orthorhombic BaLaCuS2Te (Cmcm)
functional: SCAN0
computed band gap: 2.39 eV

monoclinic Y4Ag4Se3STe4 (Pm)
functional: r2SCAN+D3(BJ)-ATM
hole mass (harmonic mean over directions): 0.807 m_e

triclinic C16H11IO (P1)
functional: r2SCAN+D3(BJ)
hole mass (harmonic mean over directions): 2.400 m_e

triclinic C12H8Br2AuN4 (P-1)
functional: r2SCAN+D3(BJ)
density: 2.777 g/cm³
mean distance to the nearest neighbour: 1.287 Å
lattice constant a: 7.187 Å
lattice constant b: 7.301 Å
lattice constant c: 7.961 Å
mean distance from the Au site to its 2 nearest neighbours: 2.097 Å

hexagonal TiPdGe (P-62m), under uniaxial strain of +2.4% in the [0001] direction
functional: r2SCAN+SOC
volume: 15.6 Å³/atom
observed: unstrained TiPdGe (P-62m): volume 15.52 Å³/atom (293 K, diffraction)

cubic GeH4 (monogermane) (I-43m)
functional: rev-vdW-DF2
remark: doubtful: two programs disagree under rev-vdW-DF2
volume: 14.6 Å³/atom

monoclinic Al3B2As4Sb (Cm)
functional: PET-MAD-S 1.6 (machine-learned potential)
elastic Debye temperature: 435.4 K

rhombohedral PbSn4Se5 (R-3m)
functional: PET-MAD-S 1.6 (machine-learned potential)
shear modulus (Hill average): 25.21 GPa
Young's modulus (Hill average): 64.58 GPa
elastic constant C11: 80.99 GPa
elastic constant C12: 27.34 GPa
elastic constant C13: 38.96 GPa
elastic constant C33: 69.89 GPa

orthorhombic Mn2Li5Ga (Pbam)
functional: PET-OMat-S (machine-learned potential)
formation energy: 0.10 eV/atom

tetragonal Ba5Sb2OSe (P4/mmm)
functional: MS-B86bl
formation energy: -1.64 eV/atom

CrPt2In (P4/mmm), -1.2% biaxial strain in the (001) plane
functional: PBEsol+DMFT
largest lasting moment of a d shell in the paramagnet: 4.214 μB
largest instantaneous moment of a d shell: 4.319 μB

La2Ru2GaSi (P4mm)
functional: OFR2
remark: doubtful: it includes the strain energy of another functional's geometry
formation energy: -0.67 eV/atom

Nb2Re2S5Te3 (P3m1), -2% biaxial strain in the (0001) plane
functional: PBEsol+DMFT
largest lasting moment of a d shell in the paramagnet: 0.210 μB
largest instantaneous moment of a d shell: 1.692 μB
mass enhancement of the quasiparticles: 1.065

hexagonal BaSrO2 (P-6m2), uniaxial ε_[11-20] = +2%, ε⊥ = 0
functional: DFT (PBEsol)
energy relative to the unstrained cell: 2.642 meV/atom
uniaxial stress, positive in tension: 2.508 GPa

α-cristobalite silicon(IV) oxide, [001]–[110] shear strain: +1.5%
functional: rMS-RPBEl
computed band gap: 6.22 eV
observed: unstrained SiO2 (hexagonal, P3121): band gap 8.9 eV (direct)

tetragonal YMnPdGe2 (I-4m2), in the YMnNiGe2 lattice
functional: GAM
magnetic moment: 0.81 μB/atom